* ordered Ge₀.₁₂₅Si₀.₈₇₅ (Cm, No. 8), input geometry with Cm symmetry: GW (G0W0@PBEsol) calculated energy band gap 1.00 eV
* Rb₄FeGe₂O₇ (P1̄, No. 2): PBE+U magnetic moment 0.29 μB per atom
* In₃P₂Sb (P3m1, No. 156), under biaxial strain of +1% in the (0001) plane: DFT-LDA strain energy E_s 2.069 meV atom⁻¹, mean biaxial stress (tension positive) 1.178 GPa
* Ti3Ir (Pm-3n), on the lattice of Ti3Hg: LAK near-Fermi-level density of states (DOS, window half-width ≈ 0.2 eV) 1.306 states/eV per atom
* zinc blende aluminium phosphide: DFT (PBE) density 2.307 g/cm^3, mean nearest-neighbour distance 2.384 Å, lattice constant a 5.506 Å, mean bond length between the Al site and its 4 nearest neighbours 2.384 Å; vs experiment: density 2.38 g/cm³ (zincblende), a = 5.451 Å (cubic)
* HfGeO4 (P-4m2), on the lattice of HfTiO4: DFT (PBE) mean nearest-neighbour distance 1.976 Å, mean bond length between the Ge site and its 4 nearest neighbours 1.954 Å
* tin monocarbide (SnC) (Cm, No. 8): PET-OMat-S (machine-learned potential) ΔE_f 0.86 eV/atom
* CsO₃Cl (Pnma, No. 62), under biaxial strain of +3.6% in the (001) plane: DFT (PBEsol) mean atomic volume 22.9 Å3/atom; vs experiment: unstrained CsO3Cl (R3m): volume 19.67 Å³/atom (298 K, diffraction)
* InS, sheet: PBE+D3(BJ) CBM depth below vacuum 4.43 eV
* copper(II) oxide (CuO) (P4₂/mmc, No. 131), under biaxial strain of +3% in the (100) plane: PBE+D2 near-Fermi-level density of states (DOS, window half-width ≈ 0.2 eV) 0.564 states/eV per atom, mean Fermi speed 2.943 10⁵ m/s
* Zr₃SiO₈ (Amm2, No. 38): DFT (PBEsol) electron effective mass m* 1.21 m₀
* CaCu₂O₂ (I4₁/amd, No. 141), P = 20 GPa: rigid-ion Morse (force field) (remark: doubtful: it relaxed to a cell whose proportions differ from the given one's by over 8%) mean atomic volume 9.8 Å3/atom
* Ta₂CSi (R3̄m, No. 166): PET-MAD-S 1.6 (machine-learned potential) mean atomic volume 13.7 Å3/atom
* ordered In₀.₅Al₀.₅Sb (P3m1, No. 156): DFT (PBEsol) mean atomic volume 31.8 Å3/atom
* Si₂C₃ (Imma, No. 74): rev-vdW-DF2 (remark: doubtful: the k-mesh, or the interpolation on it, may be too coarse) near-Fermi-level density of states (DOS, window half-width ≈ 0.2 eV) 0.249 states/eV per atom
* cubic barium titanium oxide (Pm3̄m, No. 221): DFT (PBE) electron effective mass m* 0.61 m₀; vs experiment: BaTiO3 (P4mm): electron mass 6.5 m_e